Computed values

According to PBE0-D3(BJ), the gas-phase reaction SiH3Cl → SiHCl + H2 has a ΔH_rxn at 298 K of 206.2 kJ/mol and a reaction entropy ΔSr (298 K, 1 bar) of 131 J/(mol K).

According to PBEsol (partly with r2SCAN force constants) + T-matrix and Boltzmann transport, Ti on C's site in 4H-SiC (space group P63mc) (4H polytype, hexagonal (h) C site, charge +2, Ti relaxed off the site, like an interstitial beside a vacancy, no free-carrier scattering, 1e20 defects/cm³) (remark: the same calculation in r2SCAN missed its lab check on dopants that give free carriers; the defect's scattering is probably a little low; from a small supercell, whose images affect the defect strongly) has an in-plane (⊥ c) lattice thermal conductivity at 300 K of 147 W/mK and a lattice thermal conductivity along the c axis at 300 K of 138 W/mK.

According to ωB97M-V//r2SCAN+rVV10, Ta(NMe2)5 adsorbed on AlN(0001), with NH2 on three in four of the top Al atoms and NH3 on the rest (adsorbed without dissociation, 1.00/nm²) (remark: not checked against measurements; the slab has an unscreened polarization field) has an E_ads (negative for stable adsorption) of -0.94 eV.

At the r2SCAN+rVV10//rev-vdW-DF2 level, the reaction acac* + N2H4* → Hacac* + NH2NH* on Mo(321) (Hacac: acetylacetone (enol), acac: acetylacetonate) (remark: not checked against measurements) shows a reaction energy for separately adsorbed reactants and products of 0.12 eV.

According to scalar-relativistic r2SCAN, an isolated pair of neutral Na and Zn atoms (lowest electronic state found, spin-unrestricted) has a ⟨S²⟩ value at R = 1 Å of 0.77, a ⟨S²⟩ value at R = 1.1 Å of 0.77, a ⟨S²⟩ value at R = 1.2 Å of 0.76, a ⟨S²⟩ value at R = 1.3 Å of 0.76, a ⟨S²⟩ value at R = 1.4 Å of 0.76 and a ⟨S²⟩ value at R = 1.5 Å of 0.76.

At the ωB97X-D3(BJ) level, gaseous Cu(nacnac)(CO)⁻ (doublet, anion of: carbonyl(N,N'-dimethyl-2,4-pentanediiminato)copper) (remark: more diffuse functions might bind the anion more; the ion is at best metastable) shows a distance from central Cu to ligand N of 2.010 Å, a distance from central Cu to ligand C of 1.839 Å, a θ(C–Cu–N) of 132 degrees and a N–Cu–N valence angle of 95 degrees.

At the PBEsol on HSE06 geometries level, the O self-interstitial next to Si incorporated on the Ga sublattice (O_i–Si_Ga) in monoclinic Ga2O3 (0 charge state, spin-1/2, at the Ga site with 4 O neighbors at an average distance of 1.84 Å, near-C1 symmetry) (remark: this charge is never the stable one) shows a total spin-up minus spin-down population of the Ga atoms of -0.01 electrons, a total spin-up minus spin-down population of the O atoms of 1.01 electrons and a total spin-up minus spin-down population of the Si atoms of -0.01 electrons.

According to rev-vdW-DF2//r2SCAN+rVV10, the reaction Si-H* + BCl3 → Si-BCl2* + HCl (ligand exchange on a hydrogen-ended surface) on Si(100)-(2×1), with one H on each dimer atom (1.18 nm² cell) (remark: not checked against measurements) has an activation energy with respect to the adsorbed reactant of 1.39 eV, a relative energy of the transition state (zero = separated reactants) of 1.12 eV, a reverse barrier height with respect to the products in their adsorbed state of 0.76 eV and an overall barrier height, largest energy difference between any state and a later, higher one, counting desorption of 1.39 eV.

According to optB88-vdW//rev-vdW-DF2 in VASP, L12 Al3Sc has a ΔEf of -0.49 eV atom⁻¹. In experiments on it, the formation enthalpy is -174 kJ/mol (L12 ordered cubic, 300 K).

At the RPBE//r2SCAN+rVV10 level, the etch step (*O)3Si(CH3) + HF(g) → (*O)2SiF(CH3) + *OH (HF breaking the Si-O back bond) on α-cristobalite SiO2(101) with 4.9 single silanols per nm² (1.63 nm² cell) (remark: not checked against measurements) shows a ΔE_ads prior to reaction (< 0 when bound) of -0.32 eV, an E(product) − E(separated reactants) of 1.20 eV and a relative energy of the product at the best site found (separated reactants as zero) of -0.05 eV.

At the r2SCAN meta-GGA level, wurtzite AlN co-doped with Ca (16.7% of cation sites) and Hf (16.7% of cation sites) ((0001) film, εxx = εyy = 0%, single SQS cell (Al32Ca8Hf8N48)) (remark: not checked against measurements) shows a stiffened longitudinal acoustic velocity along c of 7.26 km s⁻¹.

According to HSE06+rVV10 on r2SCAN+rVV10 geometries, one In atom on suspended graphene bearing a triple-vacancy defect (remark: the same calculation in r2SCAN+rVV10 missed its lab check) has a depth of the deepest binding site below the free-atom energy (positive if bound) of 3.59 eV, an energy at the penetration transition state, referenced to the free atom of -2.48 eV, an energy of the lowest-energy site referenced to the adatom on the pristine sheet of -2.65 eV and a transition-state energy for passing through the sheet, relative to an adatom on the pristine sheet of -1.54 eV.